crystal; symmetry; case; method; remark; result; experiment
ordered Hf0.5Ti0.5Si; Cmmm; -; LDA (VWN); -; "DOS within ~0.2 eV of E_F 0.496 states/eV per atom; ⟨v_F⟩ 4.008 10⁵ m/s"; -
ZrW2MoN4; P2/m; -3% biaxial strain in the (001) plane; DFT (r2SCAN); -; DOS within ~0.2 eV of E_F 0.391 states/eV per atom; -
Zr2WSiO8; R3m; +2.25% uniaxial strain along [0001]; DFT-PBEsol; -; "strain-induced change in total energy 2.646 meV/atom; uniaxial tensile stress (negative in compression) 1.536 GPa"; -
ordered Ta0.5Nb0.5Al3; C2/m; 4 GPa; DFT (LDA); -; mean atomic volume 14.8 Å^3/atom; -
CsCl-type RuSi; Pm-3m; -3% uniaxial strain along [001]; RPBE; doubtful; DOS within ~0.2 eV of E_F 0.132 states/eV per atom; -
Na2PtCrF7; Cc; -; DFT (r2SCAN); -; computed gap between occupied and unoccupied bands at the sampled k-points (may overestimate the band gap, reported as 0 below 0.1 eV) 0.84 eV; -
ZrLaKO4; P4/nmm; -; MACE-MPA-0 (machine-learned potential); -; "Hill shear modulus 41.89 GPa; isotropic Young's modulus in the Voigt–Reuss–Hill (VRH) scheme 108.5 GPa; stiffness matrix element C11 153.4 GPa; stiffness matrix element C12 33.37 GPa; stiffness matrix element C13 70.17 GPa; stiffness matrix element C33 146.8 GPa"; -
baddeleyite (zirconium(IV) oxide); -; +2% uniaxial deformation along [001]; DFT-PBEsol; -; mean atomic volume 11.8 Å^3/atom; unstrained ZrO2 (P21/c): volume 11.73 Å³/atom (298 K, diffraction)